Computed values

LDA gives CsCl-type caesium bromide (+2.4% biaxial strain in the (110) plane, other dimensions held) a ΔE vs. the undeformed cell of 6.212 meV/atom and an average of the two in-plane principal stresses (tension taken as positive) of 1.065 GPa.
MS2 gives rock salt vanadium mononitride a N(E) within ~0.2 eV of EF of 0.784 states/eV per atom and a mean magnitude of the group velocity on the Fermi surface of 4.337 10⁵ m/s.
LDA predicts that beta-germanium(IV) nitride has a minimum optical phonon frequency ω_min at the Γ point (imaginary modes negative) of 107.0 cm⁻¹.
PBE predicts that Sr2ZrRuO6 (P4/mmm) (remark: not the ground state) has a N(E) within ~0.2 eV of EF of 0.370 states/eV per atom, a spin polarization P close to the Fermi level of 2.53 % and a maximum spin magnetic moment on a single atom of 0.997 μ_B.
r2SCAN predicts that ordered YSc0.5Ga0.5N2 (R-3m, no. 166) has a reciprocal of the direction-averaged inverse hole effective mass of 0.605 m_e.
MACE-MPA-0 (machine-learned potential) gives indium(II) selenide (InSe) (Pnnm, no. 58) a K0 of 21 GPa. As measured, InSe (3-layer polytype, R3m) has a bulk modulus of 35 GPa (ultrasonic measurement).
bond-order (force field) gives ordered Cd0.5Zn0.5Te (P3m1, no. 156) a minimum optical phonon frequency ω_min at the Γ point (imaginary modes negative) of 62.21 cm⁻¹.
r2SCAN gives Cr2AlNbSe6 (R3) (+0.75% biaxial strain in the (0001) plane) a N(E) within ~0.2 eV of EF of 0.249 states/eV per atom, a spin polarization P close to the Fermi level of -96.35 % and a maximum spin magnetic moment on a single atom of 2.913 μ_B.
LDA gives ordered SnGeS1.5Se1.5 (C2/m, no. 12) (on the lattice of Pb2Ge2S3Se3) a calculated band-gap energy of 0.00 eV.
PBEsol predicts that ordered In0.5Ga0.5Sb (Pmn21, no. 31) has an average volume per atom of 32.0 Å³/atom.
PBEsol0 gives BeTe2 (Pa-3, no. 205) a calculated band-gap energy of 1.05 eV.
EAM (force field) predicts that niobium metal (Nb) (Im-3m, no. 229) (at 4 GPa) has an average volume per atom of 17.7 Å³/atom. When Nb (Im-3m) at ambient pressure is measured, the volume is 17.98 Å³/atom (diffraction).